DFT results

PBEsol run on Co4Au5In [P4/mmm] finished: energy of formation = 0.2 eV per atom
HSE12s run on Co2B [I4/mcm, no. 140] (remark: doubtful: the cell isn't fully relaxed) finished: density of states within about 0.2 eV of the Fermi level = 0.225 states/eV per atom, spin polarisation near the Fermi level = -18.59 %, largest spin moment on one atom = 2.001 μB [experiment: ordered moment = 0.8 μB (tetragonal CuAl2-type, for Co)]
DD-PBE0 run on AgHf2N3 [P-3m1, no. 164], cell parameters taken from NaHf2N3 finished: theoretical band gap = 2.5 eV
HSE12s run on Mn2Fe3Ge [P63/mmc, no. 194] (remark: doubtful) finished: volume = 16 Å³ per atom
WC run on Cu2SiSe3 [Cmc21, no. 36] (remark: doubtful: it includes the strain energy of another functional's geometry) finished: energy of formation = -0.2 eV per atom
r²SCAN run on Sr2CaMgCl8 [Cmmm, no. 65] finished: mean electron mass = 0.57 electron masses
HSE06+D3 run on TeF6 [Im-3m, no. 229], 6 GPa (remark: without LO-TO splitting) finished: top optical phonon = 762 cm⁻¹
HSE06+D3 run on GeH3Cl [Cmc21], at 4 GPa finished: longest distance from Ge to its first shell of neighbours = 1.505 Å, change in volume = -24.19 %
PBEsol run on MgZnGa2Al2O8 [Imm2] finished: onset of strong absorption (10 per μm) = 4.603 eV, reflectance at 589 nm = 10.36 %, refractive index at 589 nm = 1.949, extinction coefficient at 589 nm = 0.000, refractive index at 193 nm = 2.105, extinction coefficient at 193 nm = 0.350
PBEsol run on SrCd4Mg [P4/mmm] finished: density of states within about 0.2 eV of the Fermi level = 0.386 states/eV per atom
r²SCAN run on Mn2P [P63/mmc] finished: elastic constant C33 = 465.5 GPa, elastic constant C44 = 120.0 GPa, Poisson's ratio (Hill average) = 0.294, longitudinal speed of sound in a polycrystal = 7.292 km/s, transverse speed of sound in a polycrystal = 3.937 km/s, elastic Debye temperature = 584.0 K
PBEsol+DMFT run on CsNiF3 [Pm-3m, no. 221] (remark: not the ground state) finished: largest lasting moment of a d shell in the paramagnet = 1.944 μB, largest instantaneous moment of a d shell = 1.958 μB
rev-vdW-DF2 run on Ga6Se5S [P3m1] finished: lowest optical phonon at the zone centre (negative if imaginary) = 13.18 cm⁻¹
LDA run on P [I4/mmm, no. 139] finished: density of states within about 0.2 eV of the Fermi level = 0.561 states/eV per atom
r²SCAN run on Sn2ZnSSe2 [Cmc21, no. 36] (remark: doubtful) finished: mean electron mass = 0.30 electron masses
r²SCAN run on Rb5RhTeO2 [P4/mmm, no. 123], cell parameters taken from Rb5RhSeO2 finished: theoretical band gap = 1.6 eV
HSE06+D3 run on Si10H16O5 [P1, no. 1], 2 GPa finished: volume = 12 Å³ per atom
SevenNet-l3i5 (machine-learned potential) run on LuV2 [P6/mmm] finished: volume = 18 Å³ per atom
PBEsol run on MgZrPd2 [P63/mmc] finished: volume = 18 Å³ per atom
rev-vdW-DF2 run on VPt2S4Te2 [C2/m, no. 12] finished: volume = 22 Å³ per atom
HSE06+D3 run on XeF4 [I4/m] finished: volume = 17 Å³ per atom
MACE-MPA-0 (machine-learned potential) run on LaNiRuGe2 [I-4m2, no. 119] finished: volume = 18 Å³ per atom
HSE06 run on Fr3HF2 [P-3m1, no. 164] finished: bulk modulus = 16 GPa
SCAN+rVV10 run on Pb3SeO6 [R-3, no. 148], cell parameters taken from Ba3SeO6 finished: hole mass (harmonic mean over directions) = 0.926 m_e